Simulation summary

formula, symmetry, system, method, remark, result, experimental value
WSTe, -, sheet, r2SCAN, doubtful, valence band maximum below the vacuum level 4.40 eV, -
Bi3SbSe3Te3, Cm, +2% equibiaxial strain in (001), HSE06@PBE, -, calculated Eg (direct) 0.929 eV, -
PbTiS3, Amm2, -, PBE, -, a 4.689 Å; b 6.802 Å; cell length c 7.420 Å; mass density 4.929 g/cm3; average nearest-neighbor distance 2.377 Å, PbTiS3 (tetragonal): density 5.74 g/cm³ (calculated from X-ray cell)
LaYSc2O6, Cm, uniaxial strain ∥ [100]: +2.25%, LDA, -, mean atomic volume 12.9 Å³/atom, -
Hg2MnF4, Pbam, -, r2SCAN, -, largest single-site spin moment (m_max) 4.590 Bohr magnetons, -
InB2N2P, P3m1, -, MACE-MPA-0 (machine-learned potential), doubtful: it relaxed to a cell whose proportions differ from the given one's by over 8%, C44 64.07 GPa; ν_VRH 0.351; longitudinal sound velocity vl (polycrystalline) 7.228 km s⁻¹; polycrystalline transverse sound velocity 3.466 km s⁻¹; Debye temperature from elastic constants 527.1 K, -
Sr3CoNb2O9, C2, -, r2SCAN, -, net magnetic moment μ 0.20 μ_B/atom, -
AsSbSTe2, -, 2D sheet, LAK, doubtful, valence band maximum below the vacuum level 6.07 eV, -
CoCu, Fd-3m, -, PET-OMat-S (machine-learned potential), -, polycrystalline transverse sound velocity 2.804 km s⁻¹; Debye temperature from elastic constants 416.4 K, -
InGaN2, P3m1, +2% equibiaxial strain in (10-10), PBEsol, without LO-TO splitting, maximum zone-center phonon frequency (no LO-TO splitting) 619 cm-1, -
Ta2NbN3, P-6, -1% biaxial strain in the (10-10) plane, PBE, -, strain-induced change in total energy 4.394 meV/atom; average of the two in-plane principal stresses (tension taken as positive) -6.233 GPa, -
Li4BaN2, I41/amd, +1% biaxial strain in the (110) plane, PBEsol, doubtful, hole effective mass (harmonic mean over directions) 2.073 m_e, -
Mg2Cu3Ag, R-3m, -, PBEsol, doubtful: it includes the strain energy of another functional's geometry, ΔHf -0.10 eV/atom, -
strontium iodide, Fm-3m, -1.5% equibiaxial strain in (001), SevenNet-0 (machine-learned potential), -, strain-induced change in total energy 2.974 meV/atom; average of the two in-plane principal stresses (tension taken as positive) -0.747 GPa, -
arsenic tritelluride, -, 2D sheet, r2SCAN, doubtful: it includes the strain energy of another functional's geometry, ΔHf 0.03 eV/atom, -
L12 PaIr3, -, -, r2SCAN+SOC, -, density of states within about 0.2 eV of the Fermi energy 0.431 states/eV per atom; ⟨vF⟩ 6.302 10⁵ m/s, -
Ni7AuIn4, P-6m2, at 12 GPa, PW91, -, density of states within about 0.4 eV of the Fermi energy 0.603 states/eV per atom, -
Fe3CoNi8, P2/m, uniaxial strain ∥ [001]: +1.5%, PBE, -, largest Fe–ligand distance in the first coordination shell 2.556 Å; mean transverse normal strain -0.476 %, -
Sc2TiFeO6, Amm2, -, MACE-MPA-0 (machine-learned potential), -, mean atomic volume 17.1 Å³/atom, -
PtNiTe2, R3m, +0.5% equibiaxial strain in (0001), LDA, -, mean atomic volume 20.5 Å³/atom, -
Mg2HfGeO6, R3, "+2.25% equibiaxial strain in (0001), other strain components zero", PET-OMat-S+D3(BJ) (machine-learned potential), -, strain-induced change in total energy 14.33 meV/atom; average of the two in-plane principal stresses (tension taken as positive) 9.160 GPa, -
cesium hexaiodostannate, Fm-3m, -, PBE, -, K0 7 GPa, -
BaPbHf2O6, P4/mmm, -0.8% equibiaxial strain in (001), HSE06@PBE, -, calculated Eg (direct) 4.834 eV, -
NaSnNbBiO6, F-43m, -, PBEsol, -, mean atomic volume 14.2 Å³/atom, -
SnZnO2, P4mm, -, HSE06@PBE, -, calculated band gap 2.20 eV, -
Cd3ZnS4, P-43m, -, PBEsol, -, calculated Eg (direct) 1.206 eV, -
Ta6PtPd, P4/mmm, -, PET-OMat-S (machine-learned potential), -, lowest ω_opt(Γ) (< 0 if imaginary) 63.73 cm-1, -
BN, -, "sheet, +1.2% uniaxial strain along a shortest lattice vector", HSEsol, -, electron affinity χ 0.93 eV, -
GeSi3O8, P321, -, TPSS, doubtful: it includes the strain energy of another functional's geometry, E − E(P3 ordering) 0.188 meV/atom, -
Na2Cu2TeO6, C2/m, uniaxial strain ∥ [001]: +0.5%, MACE-MPA-0 (machine-learned potential), -, mean atomic volume 13.2 Å³/atom, "unstrained Na2Cu2TeO6 (C2/m): volume 12.23 Å³/atom (200 K, diffraction)"
La2NiIn5Ga5, I-4m2, -, WC, doubtful: it includes the strain energy of another functional's geometry, ΔHf -0.29 eV/atom, -
Co2Ni2Al3, R-3m, -, PET-OMat-S (machine-learned potential), -, K0 139 GPa, -